Computed values

Q: What does PBEsol give for cristobalite-type germanium(IV) oxide (space group P41212) ((100)-plane biaxial strain: -1.5%, cell clamped out of plane) (remark: without LO-TO splitting)?
A: The highest optical phonon frequency at Γ is 908 cm⁻¹.
In the lab, unstrained GeO2 (rutile-type, P42/mnm) shows a highest zone-centre phonon of 873 cm⁻¹ (300 K, micro-Raman spectroscopy).